Computed values

compound, space group, theory, remark, result, observed
O6Pb2ReTc, #225, DFT (r2SCAN), -, highest magnetic moment on any atom 1.44 Bohr magnetons; spontaneous magnetization 0.00 T, -
Gd2Co5B4, Fmmm, DFT (r2SCAN), -, highest magnetic moment on any atom 7.06 Bohr magnetons; spontaneous magnetization 1.27 T; magnitude of the spin polarisation P at the Fermi energy 24 %; energy of the lowest non-ferromagnetic order relative to the ferromagnetic state -1 meV per magnetic atom, -
Co2O4V, #141, r2SCAN+U+rVV10, -, highest magnetic moment on any atom 2.58 Bohr magnetons; spontaneous magnetization 0.80 T; energy of the lowest non-ferromagnetic order relative to the ferromagnetic state -23 meV per magnetic atom, "Co2O4V (spinel, Fd-3m): saturation moment per atom 0.03 μB (4.2 K)"
Eu4PdPt3, #25, DFT (r2SCAN), -, highest magnetic moment on any atom 6.74 Bohr magnetons; spontaneous magnetization 1.65 T; magnitude of the spin polarisation P at the Fermi energy 88 %; energy of the lowest non-ferromagnetic order relative to the ferromagnetic state 6 meV per magnetic atom, -
AlB4Gd, #65, DFT (r2SCAN), -, highest magnetic moment on any atom 6.96 Bohr magnetons; spontaneous magnetization 0.00 T; magnitude of the spin polarisation P at the Fermi energy 0.0 %; energy of the lowest non-ferromagnetic order relative to the ferromagnetic state -12 meV per magnetic atom, -
NaV2Se2F, I4mm, DFT (r2SCAN), -, highest magnetic moment on any atom 2.05 Bohr magnetons; spontaneous magnetization 0.00 T; energy of the lowest non-ferromagnetic order relative to the ferromagnetic state -342 meV per magnetic atom, -
CrHfO5Sc, #9, DFT-PBE, -, highest magnetic moment on any atom 2.36 Bohr magnetons; spontaneous magnetization 0.00 T; energy of the lowest non-ferromagnetic order relative to the ferromagnetic state -1 meV per magnetic atom, -
TiCrAs, Pnma, DFT (r2SCAN), -, highest magnetic moment on any atom 2.64 Bohr magnetons; spontaneous magnetization 0.00 T; magnitude of the spin polarisation P at the Fermi energy 0.0 %; energy of the lowest non-ferromagnetic order relative to the ferromagnetic state -227 meV per magnetic atom, -
Ba2Sb, #139, DFT (r2SCAN), -, highest magnetic moment on any atom 0.05 Bohr magnetons; spontaneous magnetization 0.02 T; magnitude of the spin polarisation P at the Fermi energy 2 %; energy of the lowest non-ferromagnetic order relative to the ferromagnetic state 0.0 meV per magnetic atom, -
Co9Fe4, #166, DFT-PBE, -, highest magnetic moment on any atom 2.85 Bohr magnetons; spontaneous magnetization 2.01 T; magnitude of the spin polarisation P at the Fermi energy 74 %; energy of the lowest non-ferromagnetic order relative to the ferromagnetic state 113 meV per magnetic atom, -
Rb2MnCl5, Cmcm, r2SCAN+U+rVV10, the magnetic order is undecided, highest magnetic moment on any atom 3.71 Bohr magnetons; spontaneous magnetization 0.20 T; energy of the lowest non-ferromagnetic order relative to the ferromagnetic state 0.0 meV per magnetic atom, -
Bi2CuGd2, #186, DFT (r2SCAN), the magnetic order is undecided, highest magnetic moment on any atom 7.17 Bohr magnetons; spontaneous magnetization 1.26 T; magnitude of the spin polarisation P at the Fermi energy 19 %; energy of the lowest non-ferromagnetic order relative to the ferromagnetic state 0.0 meV per magnetic atom, -
Li4CrF7, F-43m, r2SCAN+U, the magnetic order is undecided, highest magnetic moment on any atom 2.44 Bohr magnetons; spontaneous magnetization 0.25 T; energy of the lowest non-ferromagnetic order relative to the ferromagnetic state 0.0 meV per magnetic atom, -
orthorhombic vanadium(III) phosphate, #63, DFT (r2SCAN), -, highest magnetic moment on any atom 1.50 Bohr magnetons; spontaneous magnetization 0.00 T; energy of the lowest non-ferromagnetic order relative to the ferromagnetic state -32 meV per magnetic atom, "ordered moment 0.8 μB (for V, at 2 K, by neutron diffraction, on a powder)"
Mn2Na2OS2, #139, r2SCAN+rVV10, -, highest magnetic moment on any atom 3.91 Bohr magnetons; spontaneous magnetization 0.00 T; energy of the lowest non-ferromagnetic order relative to the ferromagnetic state -164 meV per magnetic atom, -
La2NiMnO6 (lanthanum nickel manganite), #225, DFT-PBE, -, highest magnetic moment on any atom 2.55 Bohr magnetons; spontaneous magnetization 0.50 T; energy of the lowest non-ferromagnetic order relative to the ferromagnetic state 60 meV per magnetic atom, "La2NiMnO6 (double perovskite): ordered moment 3 μB (ceramic, for Mn, neutron diffraction); La2NiMnO6 (double perovskite, P21/c): saturation moment per atom 0.496 μB (ceramic, low temperature)"
NiPtF6, P-31c, DFT-PBE, -, highest magnetic moment on any atom 1.60 Bohr magnetons; spontaneous magnetization 0.00 T; energy of the lowest non-ferromagnetic order relative to the ferromagnetic state -13 meV per magnetic atom, "NiPtF6 (LiSbF6 type, R-3): saturation moment per atom 0.136 μB (4.2 K, magnetization vs 1/H)"
CuNi2O3, I4/mmm, DFT (r2SCAN), -, highest magnetic moment on any atom 1.56 Bohr magnetons; spontaneous magnetization 0.00 T; magnitude of the spin polarisation P at the Fermi energy 0.0 %, -
ZnFe2O4 (zinc ferrite), #160, DFT-PBE, -, highest magnetic moment on any atom 3.60 Bohr magnetons; spontaneous magnetization 0.00 T; energy of the lowest non-ferromagnetic order relative to the ferromagnetic state -79 meV per magnetic atom, "ZnFe2O4 (Fd-3m): ordered moment 4 μB (for Fe, 4.2 K); ZnFe2O4 (spinel, Fd-3m): saturation magnetisation 0.276 T (film, nanostructure, sputtered, annealed 300 C in air, nanocrystalline, cation-disordered, field in plane)"
K2MnP, #129, DFT-PBE, -, highest magnetic moment on any atom 2.94 Bohr magnetons; spontaneous magnetization 0.00 T; magnitude of the spin polarisation P at the Fermi energy 0.0 %; energy of the lowest non-ferromagnetic order relative to the ferromagnetic state -138 meV per magnetic atom, -
Cs2F4Mo, #123, r2SCAN+U, -, highest magnetic moment on any atom 2.04 Bohr magnetons; spontaneous magnetization 0.00 T; energy of the lowest non-ferromagnetic order relative to the ferromagnetic state -148 meV per magnetic atom, -
RbFe3Ni2As2, R-3m, DFT (r2SCAN), -, highest magnetic moment on any atom 3.10 Bohr magnetons; spontaneous magnetization 0.80 T; magnitude of the spin polarisation P at the Fermi energy 25 %; energy of the lowest non-ferromagnetic order relative to the ferromagnetic state 0.0 meV per magnetic atom, -
MgNiS4, P21/c, DFT (r2SCAN), -, highest magnetic moment on any atom 1.31 Bohr magnetons; spontaneous magnetization 0.00 T; energy of the lowest non-ferromagnetic order relative to the ferromagnetic state -75 meV per magnetic atom, -
F4FeTl, #189, r2SCAN+U+rVV10, -, highest magnetic moment on any atom 4.00 Bohr magnetons; spontaneous magnetization 0.00 T; energy of the lowest non-ferromagnetic order relative to the ferromagnetic state -77 meV per magnetic atom, -
F6ReV, #146, r2SCAN+U, -, highest magnetic moment on any atom 2.21 Bohr magnetons; spontaneous magnetization 0.00 T; energy of the lowest non-ferromagnetic order relative to the ferromagnetic state -89 meV per magnetic atom, -
UNiBe, Pnma, DFT (r2SCAN), -, highest magnetic moment on any atom 1.70 Bohr magnetons; spontaneous magnetization 0.00 T; magnitude of the spin polarisation P at the Fermi energy 0.0 %; energy of the lowest non-ferromagnetic order relative to the ferromagnetic state -14 meV per magnetic atom, -
La2O11Sr5V2, #139, r2SCAN+U, -, highest magnetic moment on any atom 1.39 Bohr magnetons; spontaneous magnetization 0.00 T; energy of the lowest non-ferromagnetic order relative to the ferromagnetic state -29 meV per magnetic atom, -
Mn2NaO4Rb, #59, r2SCAN+rVV10, -, highest magnetic moment on any atom 3.22 Bohr magnetons; spontaneous magnetization 0.00 T; energy of the lowest non-ferromagnetic order relative to the ferromagnetic state -64.6 meV per magnetic atom, -
F8MnSb, #65, r2SCAN+U+rVV10, -, highest magnetic moment on any atom 3.18 Bohr magnetons; spontaneous magnetization 0.00 T; energy of the lowest non-ferromagnetic order relative to the ferromagnetic state -4 meV per magnetic atom, -
ZrCl2 (zirconium dichloride), #2, r2SCAN+rVV10, -, highest magnetic moment on any atom 0.17 Bohr magnetons; spontaneous magnetization 0.00 T; energy of the lowest non-ferromagnetic order relative to the ferromagnetic state -43 meV per magnetic atom, -
B6Co12La, #166, DFT (r2SCAN), -, highest magnetic moment on any atom 1.34 Bohr magnetons; spontaneous magnetization 0.59 T; magnitude of the spin polarisation P at the Fermi energy 26 %, "ordered moment 0.55 μB (for Co, 2 K, 18g site, conical structure, neutron diffraction), saturation moment per atom 0.285 μB (5 K, at 5 T)"
AlMnNi6, #225, DFT (r2SCAN), -, highest magnetic moment on any atom 3.48 Bohr magnetons; spontaneous magnetization 0.82 T; magnitude of the spin polarisation P at the Fermi energy 22 %, "Mn0.5Al0.5Ni3 (alloy, Pm-3m): saturation moment per atom 0.465 μB (Spontaneous magnetisation extrapolated to 0 K)"